Simulation summary

Within GGA-PBEsol, Sn6SiO8 (P63mc) (-2.4% biaxial strain in the (0001) plane) is found to have an atomic volume of 17 A^3/atom. Experiment gives unstrained Sn6SiO8 (P63mc) a volume of 18.77 Å³/atom (diffraction).

Within GGA-PBEsol, ZrSiO4 (C2/m) is found to have an atomic volume of 12 A^3/atom. In the lab, ZrSiO4 (I41/amd) shows a volume of 10.86 Å³/atom (diffraction).

ScNbO4 (scandium niobium oxide) (Cmmm) was studied in GGA-PBEsol, where its atomic volume equals 12 A^3/atom.

Within non-SCC DFTB (tight binding), β-quartz SiO2 (-3% biaxial strain in the (10-10) plane) is found to have an atomic volume of 13 A^3/atom. Experimentally, unstrained SiO2 (P6222) has a volume of 13.23 Å³/atom (diffraction).

Within PET-OMAD-S (machine-learned potential), intermetallic NbW2Mo (Pm) is found to have an atomic volume of 16 A^3/atom.

Sc2AlGaO6 (scandium aluminum gallium oxide) (Cm) (+1.2% biaxial strain in the (010) plane) was studied in PET-OMat-S (machine-learned potential), where its atomic volume equals 12 A^3/atom.

Within GGA-PBEsol, Ag2In2SeTe3 (Pm) (Pm order with 58% unlike pairs) is found to have an atomic volume of 32 A^3/atom.

Within PET-OMat-S+D3(BJ) (machine-learned potential), pyrite-type MgTe2 (+1.5% biaxial strain in the (111) plane) is found to have an atomic volume of 29 A^3/atom. As measured, unstrained MgTe2 (Pa-3) has a volume of 28.89 Å³/atom (diffraction).

Within GFN1-xTB (tight binding), TiWS3Se (P3m1) is found to have an atomic volume of 17 A^3/atom.

Within GGA-PBEsol, thiospinel FeNi2S4 is found to have an atomic volume of 14 A^3/atom. As measured, FeNi2S4 (Fd-3m) has a volume of 15.14 Å³/atom (diffraction).

MgCdSn2O6 (R3) (at 9 GPa) was studied in GGA-PBE, where its atomic volume equals 12 A^3/atom.

HfZr2TiO8 (hafnium zirconium titanium oxide) (I-42m) (+1% uniaxial strain along [110]) was studied in PET-MAD-S 1.6 (machine-learned potential), where its atomic volume equals 11 A^3/atom.